Computed values

## ZnMgCaN₂ (space group P2/m)
r²SCAN results
cell volume per atom: 12.6 Å³ per atom

## IrNi₃Cs₄O₈ (space group C2/m)
r²SCAN results
cell volume per atom: 20.4 Å³ per atom

## beryllium polyphosphate (BeP₂O₆) (space group P2₁/c)
r²SCAN results
cell volume per atom: 11.6 Å³ per atom
measured: volume = 11.51 Å³/atom (diffraction)

## Fe₂K₅P₄ (space group C2)
r²SCAN results
cell volume per atom: 28.4 Å³ per atom

## Au₂BaP₄ (space group Fddd)
PBE results
cell volume per atom: 23.7 Å³ per atom
measured: volume = 22.54 Å³/atom (293 K, diffraction)

## VN (space group P63/mmc)
r²SCAN results
cell volume per atom: 8.8 Å³ per atom
measured: VN (Fm-3m): volume = 8.77 Å³/atom (diffraction)

## ZrTeI₂ (space group C2/m)
HSE06 results
cell volume per atom: 41.9 Å³ per atom

## TiBa₂PoO₆ (space group Fm-3m)
HSE06 results
cell volume per atom: 14.6 Å³ per atom

## FeLiF₆ (space group R-3)
PBE+U results
cell volume per atom: 12.8 Å³ per atom

## tribarium phosphate (Ba₃(PO₄)₂) (space group R-3m)
r²SCAN results
cell volume per atom: 14.7 Å³ per atom
measured: volume = 14.64 Å³/atom (diffraction)

## Na₇Gd₃O₁₀ (space group P-3m1)
r²SCAN results
cell volume per atom: 13.4 Å³ per atom

## SnSbSe₃ (space group R3m)
r²SCAN+rVV10 results
cell volume per atom: 26.4 Å³ per atom

## Li3Mg3Ge2Si (space group P-62m)
PBE results
cell volume per atom: 17.5 Å³ per atom

## MoAlLi₂O₄ (space group R-3m)
HSE06 results
cell volume per atom: 8.4 Å³ per atom

## Ru₂SrNaO₆ (space group I4/mmm)
r²SCAN results
cell volume per atom: 11.6 Å³ per atom

## Co(IO3)3 (space group P63)
r²SCAN+rVV10 results
cell volume per atom: 13.5 Å³ per atom

## Sr₅As₃H (space group P6₃/mcm)
r²SCAN+rVV10 results
cell volume per atom: 27.1 Å³ per atom
measured: volume = 27.93 Å³/atom (diffraction)

## Mg3Ti2B10 (space group P6/mmm)
PBE results
cell volume per atom: 9.2 Å³ per atom

## Co₂PO₄F (space group C2/c)
r²SCAN+U+rVV10 results
cell volume per atom: 10.7 Å³ per atom

## AlMg₂KS₄ (space group I-42m)
r²SCAN results
cell volume per atom: 23.1 Å³ per atom

## TiScGe (space group I4/mmm)
PBE results
cell volume per atom: 18.6 Å³ per atom

## SbTeI (space group C2/m)
r²SCANh results
cell volume per atom: 37.7 Å³ per atom
measured: volume = 34.63 Å³/atom (diffraction)

## Pt₂HgTe₃ (space group P-3m1)
r²SCAN+rVV10 results
cell volume per atom: 24.6 Å³ per atom

## Ir₂Os₂TaZr (space group P4/mmm)
r²SCAN results
cell volume per atom: 15.7 Å³ per atom

## Fe3Rh (space group Pm-3m)
r²SCAN results
cell volume per atom: 12.5 Å³ per atom

## CdTl₂F₄ (space group I4/mmm)
HSEsol results
cell volume per atom: 18.1 Å³ per atom

## MoWTa₃C₄ (space group R3m)
PBE results
cell volume per atom: 11.7 Å³ per atom

## LaAuIn (space group P-62m)
PBE results
cell volume per atom: 25.9 Å³ per atom
measured: volume = 24.79 Å³/atom (diffraction)

## Ta₃Ca₂Li₂O₁₀ (space group I4/mmm)
r²SCAN results
cell volume per atom: 12.0 Å³ per atom
measured: volume = 11.85 Å³/atom (diffraction)

## SnMgNa₂ (space group P6₃/mmc)
PBE results
cell volume per atom: 28.2 Å³ per atom
measured: volume = 27.85 Å³/atom (293 K, diffraction)

## cubic double perovskite BiKRb₂F₆
r²SCAN results
cell volume per atom: 21.4 Å³ per atom
measured: volume = 20.56 Å³/atom (diffraction)

## cupric selenate (CuSeO₄) (space group Cmcm)
r²SCAN results
cell volume per atom: 12.1 Å³ per atom